Computed values

With PBEsol+DMFT at 600 K with a fixed double counting, we obtain for orthorhombic GaFe2CrGe2 in Cmmm, No. 65 (double counting: fixed, kelvin: 600) a magnetic ions' share of the states at the poorer edge of the gap by DMFT, taken as 0 if there is no gap or a wide band sets it of 0.0 %.

Calculations on trigonal Sn2TlCsTe6 in P3_1, No. 144 with DFT-r2SCAN yield a volume of 42 Å³ per atom.

With DFT-PBE, we obtain for tetragonal Al3Cu5Li12 in P4/mmm, No. 123 (NSP calculation) a formation energy of -0.1 eV per atom.

With DFT-r2SCAN, we obtain for tetragonal Mn2La4Si2H7 in P4mm, No. 99 a volume of 15 Å³ per atom.

With DFT-r2SCAN, we obtain for NaReO(PO4) in C2/c a largest atomic moment of 1.12 μB, a magnetisation of 0.00 T and a lead of parallel spins over the best other order of -290.2 meV per magnetic atom.

With r²SCAN+rVV10, we obtain for tetragonal HgKO in I4/mmm, No. 139 a formation energy of -1.0 eV per atom.

With DFT-r2SCAN, we obtain for orthorhombic Co8Ce3P6 in Amm2, No. 38 a density of 7.56 g/cm³, an energy above competing phases of 46 meV/atom, a cohesive energy of 4.98 eV/atom and a states at Fermi level of 0.53 per eV per atom.

With r²SCAN+U, we obtain for triclinic Fe4LuBaO7 in P1, No. 1 a density of 6.07 g/cm³ and an energy above competing phases of 27 meV/atom.

With DFT-r2SCAN, we obtain for monoclinic Al7GaY2 in C2/m, No. 12 a volume of 19 Å³ per atom.

Calculations on Cs3SeS2 in P31m with r²SCAN+rVV10 yield a formation energy of -1.1 eV per atom.

With r²SCAN+rVV10, we obtain for tetragonal Mg4BaGeAs2 in P4/mmm, No. 123 a Debye mean of the sound speeds of 2.61 km/s, a highest sound speed in any direction of 5.41 km/s, a lowest sound speed in any direction of 1.60 km/s, an acoustic impedance of a polycrystal of 17.7 MRayl and a least lattice thermal conductivity at 300 K by Cahill's model of 0.59 W/(m K).

Calculations on tetragonal In7Pt2U in I4/mmm, No. 139 with DFT-r2SCAN yield a volume of 23 Å³ per atom.

With DFT-PBE, we obtain for orthorhombic InPt2Eu in Cmcm, No. 63 a formation energy of -0.7 eV per atom.

Calculations on cubic TaPaRb2Se6 in Fm-3m, No. 225 with r²SCAN+rVV10 yield a volume of 29 Å³ per atom.

With r²SCAN+rVV10, we obtain for tetragonal PdLa6I10 in I4/mmm, No. 139 a density of 6.22 g/cm³, an energy above competing phases of 54 meV/atom, a cohesive energy of 4.11 eV/atom and a states at Fermi level of 0.50 per eV per atom.

Calculations on orthorhombic Cr3CP in Cmcm, No. 63 with DFT-r2SCAN yield a density of 5.79 g/cm³, an energy above competing phases of 10 meV/atom, a cohesive energy of 4.53 eV/atom and a states at Fermi level of 0.24 per eV per atom.

With r²SCAN+rVV10, we obtain for orthorhombic Bi4Cd3BaK in Cmc2_1, No. 36 a volume of 31 Å³ per atom.

Calculations on orthorhombic Mn3B in Cmcm, No. 63 with DFT-r2SCAN yield a largest atomic moment of 2.94 μB, a magnetisation of 0.00 T, a size of the spin polarisation at Fermi level of 0.0 % and a lead of parallel spins over the best other order of -215 meV per magnetic atom.

With DFT-r2SCAN, we obtain for monoclinic MgNi2O5B in P2/m, No. 10 a volume of 9 Å³ per atom.

With DFT-HSE06, we obtain for monoclinic Mo2CaBaO8 in C2/c, No. 15 a theoretical least direct gap of 6.02 eV, a density of 3.62 g/cm³ and an energy above competing phases of 24 meV/atom.

With r²SCAN+rVV10, we obtain for tetragonal AcTeF in P4/nmm, No. 129 a theoretical band gap of 1.6 eV.

Calculations on orthorhombic PtMg2O4 in Imma, No. 74 with DFT-HSE06 yield a theoretical band gap of 2.9 eV.

Calculations on monoclinic Al2SeS2 in C2/m, No. 12 with DFT-HSE06 yield a net magnetic moment of 0.0 μB per atom.

With DFT-PBE, we obtain for orthorhombic NiYb2Ge in Amm2, No. 38 a net magnetic moment of 0.0 μB per atom.

Calculations on orthorhombic gadolinium sesquisulfide in Pnma, No. 62 with r²SCAN+rVV10 yield a density of 6.21 g/cm³, an energy above competing phases of -51 meV/atom and a cohesive energy of 5.95 eV/atom. Experiment gives it a density of 6.14 g/cm³ (α, pycnometry).

With r²SCAN+U, we obtain for perovskite VHoO3 a formation energy of -3.3 eV per atom.

Calculations on monoclinic ZrThO4 in P2_1/m, No. 11 with DFT-HSE06 yield a volume of 12 Å³ per atom.

Calculations on Ra2SeBr2 in Pnma with r²SCAN+rVV10 yield a volume of 38 Å³ per atom.

Calculations on orthorhombic FeMn3O4 in I222, No. 23 with r²SCAN+U yield a density of 4.56 g/cm³ and an energy above competing phases of 33 meV/atom.

With r²SCAN+rVV10, we obtain for orthorhombic dicobalt nitride in Pnnm, No. 58 a volume of 9 Å³ per atom. As measured, it has a volume of 9.52 Å³/atom (diffraction).

With DD-r²SCANH with spin-orbit coupling, we obtain for cubic NaFr2SbCl6 in Fm-3m, No. 225 a theoretical band gap of 5.1 eV.

Calculations on tetragonal lutetium oxychloride in P4/nmm, No. 129 with DFT-HSE06 yield a theoretical least direct gap of 6.52 eV.